DFT results

According to revPBE+D3, the (11-20) surface of Cd2PCl [R3m] (4.3 Å film) has an E_vac − E_VBM of 5.42 eV.
According to PBE, the V_O⁰ defect (6-fold site) in Sr2TiSnO6 [No. 87] (supercell size: 30 atoms, reference: pure elements) (remark: doubtful: it includes the strain energy of another functional's geometry) has an E_form of 4.20 eV.
At the PBEsol+D3(BJ) level, the Cl_Se defect (site 3 of 4) in a sheet of Sb3GaSe4Te2 (1 of 8 replaced) (remark: doubtful) shows a workfunction of 4.51 eV.
At the LDA level, the aluminum nitride (110) surface [No. 216] (12.4 Å thin film) shows an E_vac − E_VBM of 5.95 eV. Experimentally, AlN (P63mc) has an ionisation energy of 9.5 eV (air-exposed epitaxial film, unchanged after sputter and anneal, synchrotron ARUPS).
According to LDA, a (10-10) film of Re3Co (about 9 Å thick) has a workfunction of 5.00 eV.
According to PET-MAD-S 1.6 (machine-learned potential), the rock salt silver chloride (001) surface (21.8 Å thin film) has a surface energy of 0.20 J/m^2.
According to PBEsol, hafnium silicate [No. 141] has a theoretical electronic band gap of 5.36 eV. Experiment gives HfSiO4 (amorphous) a band gap of 6.0 eV.
At the PBE level, the SnSi2CGe2 (100) surface [No. 44] (5.4 Å thin film) shows a workfunction of 4.64 eV.
According to PBE, Sc3InGa2N6 [No. 5] has a harmonic average of the effective mass of holes over crystal directions of 0.469 m_0 and an E_mix (ref. ScInN2 and ScGaN2, both C2) of 13.29 meV per atom.
At the LDA level, the TaNb3V2C6 (100) surface [No. 12] (4.6 Å thin film) shows a density of electronic states g(E) within roughly 0.2 eV on either side of the Fermi level of 0.675 states/eV per atom.
According to PBEsol, a thin film exposing the (100) face of HfTiGeSi3 (ca. 9 Å thick, in the ordered crystal's own setting, outermost Ge sites occupied by Sn) has a density of electronic states g(E) within roughly 0.2 eV on either side of the Fermi level of 0.550 states/eV per atom.
According to PBEsol, the (110) surface of Ba2YTaO6 [Fm-3m] (6.0 Å film) has an E_vac − E_CBM of 2.73 eV.
At the PBE level, the alpha-tungsten (111) surface (10.1 Å thin film) shows a workfunction of 4.22 eV. Measurements on it find a work function of 4.47 eV (single crystal, (111) face, clean surface).
According to PBE+D4, the Li2AgAl (110) surface [No. 216] (6.6 Å thin film) has a density of electronic states g(E) within roughly 0.2 eV on either side of the Fermi level of 0.421 states/eV per atom.
According to PET-OMat-S (machine-learned potential), FeNiB2 [No. 31] has a volume of 7.9 Å³/atom.
At the PBEsol level, cobalt metastannate [No. 148] shows a volume of 11.2 Å³/atom.
At the r2SCAN level, the WMn2B4 (010) surface [No. 71] (7.7 Å thin film) shows a density of electronic states g(E) within roughly 0.2 eV on either side of the Fermi level of 0.357 states/eV per atom, a spin polarization near the Fermi level of -0.60 % and a max. atomic spin moment ms of 3.089 Bohr magnetons.
At the PBEsol level, a thin film exposing the (110) face of europium monoxide (approximately 9 Å thick, with Ce on the outermost Eu sites) shows a total magnetic moment per atom of 2.38 μB per atom.
At the Tersoff (force field) level, the disilicon carbide (100) surface [No. 44] (9.7 Å thin film) shows a surface energy of 1.62 J/m^2.
According to GW (G0W0 from PBE), zinc oxide [No. 216] has a theoretical electronic band gap of 1.30 eV. When ZnO (F-43m) is measured, the band gap is 3.27 eV (zinc blende).
At the PET-OMAD-S+D3(BJ) (machine-learned potential) level, the monoclinic GaAlO3 (100) surface (17.5 Å thin film) shows a surface energy of 1.08 J/m^2.
According to SevenNet-0+D3(BJ) (machine-learned potential), the Bi_Mo defect (site 1 of 2) in WMo3S8 [No. 44] (1 of 6 replaced) has a ΔE_sub of 4.51 eV.
At the PBEsol level, N substituting for H in Li4RhH4 [I4/m] (1 in 16) shows a lattice parameter along the a axis of 6.257 Å, a length of lattice vector c of 4.014 Å, an average distance from the impurity site to its closest neighbour of 1.880 Å and a per-atom volume change ΔV/V0 of 0.542 %.
According to PBEsol, the Ge_Sn⁰ defect (site 1 of 2) in Sn2GeSi3N8 [No. 6] (periodic cell with 28 atoms) has an average nearest-neighbor outward relaxation at the defect site of -0.151 Å and a largest atomic shift in the host crystal of 0.220 Å.
According to PBE, the C_i⁰ defect in TiSiC2 [No. 160] (periodic cell with 28 atoms) has a largest atomic shift in the host crystal of 1.172 Å.
At the PBEsol level, vanadium replacing Zr in HfZrTiN3 [No. 156] (1 of 4 replaced) shows a lattice parameter along the a axis of 3.115 Å, a length of lattice vector c of 7.582 Å, an average bond length at the dopant site (6 nearest neighbors) of 2.196 Å and a per-atom volume change ΔV/V0 of -2.106 %.
At the PBE+D3 level, a neutral Ge-on-Se antisite in AuGaGeSe4 [I-4] (35-atom cell, from the pure elements) (remark: doubtful: it includes the strain energy of another functional's geometry) shows an E_form of 1.42 eV.
At the PBE0@PBE level, the 4H-silicon carbide (10-10) surface (H-passivated thin film, t = 5.3 Å) shows an E_vac − E_VBM of 6.09 eV.
At the PBEsol level, the Mg2CdZnO4 (110) surface [No. 99] (6.6 Å thin film) shows an E_vac − E_CBM of 3.56 eV.
At the HSE06@PBE level, a 2D sheet of WSeTe [No. 186] (1L) (remark: doubtful) shows an E_vac − E_VBM of 5.33 eV.
At the PBEsol level, the V_Al⁰ defect in AlCu [No. 166] (supercell of 32 atoms, under aluminum-rich conditions) shows an E_form of 1.25 eV.
At the MACE-MPA-0 (machine-learned potential) level, TiCoO3 [R-3] shows a volume of 10.7 Å³/atom. In experiments on TiCoO3 (R-3), the volume is 10.31 Å³/atom (diffraction).